With r²SCAN+U, we obtain for Ca$_2$V$_3$O$_8$ [C2/m, no. 12] (remark: the magnetic order is undecided) a largest atomic moment of 0.81 μB, a magnetisation of 0.22 T and a lead of parallel spins over the best other order of 0.0 meV per magnetic atom. With scattering in proportion to the density of states in r²SCAN with spin-orbit coupling, we obtain for FeSi-type ruthenium monosilicide [P2$_1$3, no. 198] (temperature: 300) a Seebeck coefficient without doping at 300 K, with scattering in proportion to the density of states of 193 μV/K. With HSE06 (on a learned potential's structures, which DFT didn't relax again where its forces were small, with any size correction from that potential's own relaxations, and in HSE06's lattice), we obtain for Sn$_2$MoO$_6$ [P4$_2$/mnm, no. 136] a migration barrier for interstitial Cu along the easiest path, by HSE06 of 0.438 eV. With DFT-r2SCAN, we obtain for Zr2CuAs [P21/m] a bulk modulus of 142 GPa. With DFT-r2SCAN, we obtain for the (0001) surface of GeVO2 [R-3m] an adsorption energy of H by r2SCAN of -0.558 eV. With the study of adsorption in HSE06 (starting from r²SCAN+rVV10's structures), we obtain for the (0001) facet of 1T-zirconium disulfide [P$\bar{3}$m1, no. 164] (slab: large) (remark: at this coverage) an adsorption energy of H by HSE06 of 0.97 eV. With DFT-r2SCAN, we obtain for zeta-Fe2N-type divanadium carbide an elongation of the equilibrium shape of 1, a flatness of the equilibrium shape of 1.03, a share of the equilibrium shape on its main form of face of 32 %, a mean surface energy of the equilibrium shape of 3.16 J/m², a formation energy of a 5 nm particle of -0.294 eV per atom and a sphericity of the equilibrium shape of 0.95. Calculations on the (010) facet of CdBeS$_2$ [Pna2$_1$, no. 33] with DFT-r2SCAN yield a surface energy of 0.47 J/m2. In the lab, Sb2Te3 (R-3m) shows a band gap of 0.2 eV (layered quintuple-layer structure, scanning tunneling spectroscopy). Calculations on rhombohedral antimony telluride with vdW-DF-cx yield a computed band gap of 0.00 eV. Calculations on CoIn8Ga7Sb16 [I-42m] with r²SCAN+rVV10 yield a shear modulus of 23 GPa and a Young's modulus of 61 GPa. With DFT-r2SCAN, we obtain for Y$_3$SnSe$_2$ [C2/c, no. 15] a density of 5.74 g/cm³, an energy above competing phases of -3 meV/atom, a cohesive energy of 5.13 eV/atom and a states at Fermi level of 0.28 per eV per atom. With DFT-r2SCAN, we obtain for YCuSi [P6$_3$/mmc, no. 194] a shear modulus of 61 GPa and a Young's modulus of 151 GPa. With an optimally tuned hybrid (PBE-based), we obtain for K$_3$BrCl$_2$ [P$\bar{3}$m1, no. 164] a tuned share of exact exchange at short range of 53.8 % and a spread of the Wannier function that it's tuned on of 1.79 Å². With DFT-r2SCAN, we obtain for the (011) facet of anticotunnite magnesium silicide a surface energy of 0.78 J/m2. With DFT-r2SCAN, we obtain for PbDyCuSe3 [Pnma] a volume of 24.3 Å³/atom. With r²SCAN+U, at the ground state's structure, we obtain for lutetium metaphosphate [#9] an estimated depth of Ce³⁺'s 5d level below the conduction band of 0.97 eV. With DFT-r2SCAN, we obtain for the (10$\bar{1}$4) facet of KCu$_4$Se$_2$ [R$\bar{3}$m, no. 166] a work function of 4.16 eV. With DFT-r2SCAN, we obtain for interstitial helium (He$_{i}$) in ordered Hf$_{0.5}$Ti$_{0.5}$C [R$\bar{3}$m, no. 166] a binding energy of one added He atom of -4.88 eV, a volume that one added He atom takes up of 6.3 Å³ and a change of the cell's net moment with one He atom added of 0.00 μB. With DFT-r2SCAN, we obtain for Sc11Ga20OsO48 [P1] a density of 5.53 g/cm³, an energy above competing phases of 84 meV/atom and a cohesive energy of 5.65 eV/atom. With DFT-r2SCAN, we obtain for the (221) facet of A15 Nb$_3$Pt a surface energy of 2.65 J/m2. With r²SCANh, we obtain for Ba$_{15}$MgZr$_{12}$Ti$_4$O$_{48}$ [Cm, no. 8] a computed band gap with spin-orbit coupling of 4.06 eV, a density of 6.03 g/cm³ and an energy above competing phases of 34 meV/atom. Calculations on Ta$_3$Cr$_8$Al [P3m1, no. 156] with DFT-r2SCAN yield a density of 10.18 g/cm³, an energy above competing phases of 145 meV/atom, a cohesive energy of 4.52 eV/atom and a states at Fermi level of 0.51 per eV per atom. Calculations on Zn5In2S8 [I-4m2] with DFT (LDA) yield a density of 4.42 g/cm³ and an energy above competing phases of 29 meV/atom. With RPA, on RPBE's structures, we obtain for the (10$\bar{1}$0) facet of Ca$_2$RhZn$_6$ [P$\bar{3}$m1, no. 164] (sites: 1) (remark: relaxed again to a volume 8% larger than its try's) an adsorption energy of H in the RPA of -0.19 eV, an adsorption energy of CO in the RPA of -0.53 eV and an adsorption energy of H less that of CO in the RPA of 0.35 eV.